Formula	Symmetry	Case	experiment	Theory	Remark	Calculated smallest direct gap [eV]
Ge3C2	Imm2	(110) surface plane, 8.1 Å thin film	-	LDA	doubtful: the gap is so narrow that the bands may be crossed or inverted	0.373
CdHg2S3	I-4m2	(100) surface plane, 8.3 Å thin film	-	vdW-DF2	-	0.805
CaGaI3	C2/m	-	-	HSEsol	-	3.638
LaBrI2	Cmcm	sheet, 2 layers	-	HSE06+D3	-	3.459
Pb3SSeTe	C2/m	(110) surface plane, 12.4 Å thin film	-	optB86b-vdW	-	0.960
NaCa3Bi2H	Immm	(100) surface plane, 4.6 Å thin film	-	HISS+SOC	-	1.242
Sr2ScBiO6	P21/c	(010) surface plane, 11.6 Å thin film	-	SCAN+rVV10	-	1.692
Pb4CdS3Se2	R3m	(11-20) surface plane, 4.2 Å thin film	-	HISS	-	2.845
Cs2PdS2	Cmc21	-	-	r2SCAN+D3(BJ)	-	1.610
AuCuGa2O4	P-6m2	(11-20) surface plane, 4.5 Å thin film	-	HSE	-	1.568
6H-PbI2	-	-	PbI2 (2H, P-3m1): band gap = 2.55 eV (series limit of Wannier exciton lines, optical absorption)	PBE0@PBE	-	3.629
Mg2Si3O8	C2/m	(110) surface plane, 4.7 Å thin film	-	r²SCAN	-	5.117
WMo2SSe5	Cm	two-dimensional structure, 1-layer	-	LDA	-	1.602
Ca3W2N6	-	(101)-cut slab, thickness: approx. 8 Å, indexing: ordered cell, substitution: P for outermost N	-	HSE	-	1.358
IrPS3Se	C2/m	two-dimensional structure, 1-layer	-	HISS+SOC	-	3.212
Cs2BaSn2S4	C2/m	(010) surface plane, 8.3 Å thin film	-	HSE	-	2.084
H2InPO5	P-1	-	-	HSE	-	5.666
Li2TlCl3	Immm	-	-	HISS	-	5.300
LaI3	Cmcm	two-dimensional structure, 2-layer	-	HSE06+D3(BJ)	-	2.866
alpha-Ga2O3	-	(11-20) surface plane, 5.0 Å thin film	bulk Ga2O3 (corundum, R-3c): smallest direct gap = 5.32 eV	HISS	-	4.228
delafossite ScAgO2	R-3m	-	-	r2SCAN+D3(BJ)	-	3.237
ordered Cd0.5Hg0.5Te	Pnma	(001) surface plane, 12.0 Å thin film	-	HSE12s	-	1.495
GaAl4AsSb4	R3m	(11-20) surface, 6.4 Å film	-	vdW-DF3-opt2	-	0.308
Ca2CdAsSb	Cmc21	(100) surface plane, 6.6 Å thin film	-	HSE	-	0.755
NaSr3Sb2H	Immm	-	-	OFR2	-	1.212
ordered AlP0.8Sb0.2	Cm	-	-	EV93	-	1.216
Na2MgSnSe4	I-4	(100) surface, 17.2 Å film	-	mTASK	-	2.685
CaMoO4	I41/amd	(110) surface plane, 5.2 Å thin film	bulk CaMoO4 (I41/a): band gap = 3.87 eV (powder, optical band gap)	GGA-PBEsol	-	3.995
CoPSe	Pca21	-	-	HISS	-	2.638
Ca2GaGeAs	P21/m	(010) surface plane, 8.3 Å thin film	-	HSE12	-	0.474
Ba3GeO	Pnma	-	optical gap = 0.58 eV (at an unstated temperature, by diffuse reflectance, on a polycrystal)	HSE	-	0.717
NaCuC2	P4/mmm	(110) surface plane, 15.8 Å thin film	-	PBEsol+D3(BJ)	-	1.237